crystal; space group; case; lab value; method; remark; result
orthorhombic ordered AlP0.5As0.5; Pmm2; -; -; PBEsol; -; "density 3.062 g/cm³; mean distance to the nearest neighbour 2.406 Å; lattice constant a 3.944 Å; lattice constant b 3.944 Å; lattice constant c 16.72 Å"
tetragonal bismuth orthotantalate; I41/amd; -; BiTaO4 (P-1): band gap = 2.77 eV (powder, UV-visible diffuse reflectance); LDA; -; calculated smallest direct gap 3.273 eV
cubic ordered HgTe0.25Se0.75; P-43m; -; -; Stillinger-Weber (force field); -; bulk modulus 49 GPa
GaAlNSb; R3m; -; -; rev-vdW-DF2; -; calculated band gap 0.0 eV
Nb2AsP; Cc; -0.8% biaxial strain in the (001) plane; -; PBEsol; -; volume 16 Å³/atom
rhombohedral intermetallic CuRu3; R-3m; -; -; SevenNet-l3i5 (machine-learned potential); -; bulk modulus 298 GPa
rhombohedral ordered In0.4Ga0.6Sb; R3m; -; -; optB88-vdW; doubtful: it includes the strain energy of another functional's geometry; energy of formation -0.1 eV/atom
rhombohedral magnesium diiodide; R-3m; -; -; PBE+D3(BJ); -; "shear modulus (Hill average) 10.51 GPa; Young's modulus (Hill average) 26.30 GPa; elastic constant C11 49.38 GPa; elastic constant C12 13.55 GPa; elastic constant C13 6.14 GPa"
rhombohedral tin lead silicide SnPbSi6; R3m; -; -; PET-OMAD-S (machine-learned potential); -; volume 24 Å³/atom
theta-aluminium oxide; -; under an applied pressure of 5 GPa; Al2O3 (α, R-3c) at ambient pressure: band gap = 8.7 eV (single crystal); HSE06@PBE; -; calculated smallest direct gap 6.928 eV
orthorhombic intermetallic MgW; Cmmm; -1% biaxial strain parallel to (010); unstrained MgW (P2/c): volume = 32.58 Å³/atom (diffraction); PBEsol; -; volume 16 Å³/atom
Ca3Fe2O6; I4/mmm; -; -; PBE+U; -; "lattice constant a 3.856 Å; lattice constant c 18.98 Å"
SbVAs2Cl2; P3m1; -; -; PET-OMat-S (machine-learned potential); doubtful: it includes the strain energy of another functional's geometry; energy of formation -0.2 eV/atom
ScInN2; R-3m; -; -; GW (G₀W₀@PBE); -; calculated band gap 3.0 eV
YAlO3; R-3c; started as R3c; YAlO3 (Pnma): density = 5.37 g/cm³ (298 K, Ce-activated); PBEsol; -; "density 5.394 g/cm³; mean distance to the nearest neighbour 1.959 Å; lattice constant a 5.265 Å; lattice constant c 12.61 Å; shortest distance from Al to another atom 1.893 Å"
HfZrTi2O8; C222; +2% biaxial strain in the (100) plane, other dimensions held; -; PBE; doubtful; hole mass (harmonic mean over directions) 3.150 m_e
indium(II) selenide; -; ultrathin sheet, biaxial in-plane strain ε = +2.4%; -; rSCAN; -; calculated band gap 1.4 eV
cubic strontium hydride fluoride; F-43m; -; -; PBEsol; -; "lowest optical phonon at the zone centre (negative if imaginary) 221.5 cm⁻¹; mean electronic relative permittivity 2.827; long-wavelength refractive index (mean over directions) 1.681; birefringence (extraordinary less ordinary index) 0.000"
ZrSSe; -; ultrathin sheet, in the unit cell of PtSSe; -; rSCAN; -; ionization energy 5.9 eV
trigonal AlB2P3; P3m1; +1% strain along the [0001] axis, no transverse cell relaxation; -; HSE06@PBE; -; calculated band gap 0.9 eV
hexagonal intermetallic NbMnPb; P-62m; -; -; PBE; -; net moment 1.0 μB/atom
cubic intermetallic ThLa; Pm-3m; -; -; PBEsol; without LO-TO splitting; top optical phonon 82 cm-1
CaSnF4; P21; -; -; PBE; -; energy of formation -3.0 eV/atom
orthorhombic SrCdAsBr; Pmm2; -; -; PBE; -; volume 33 Å³/atom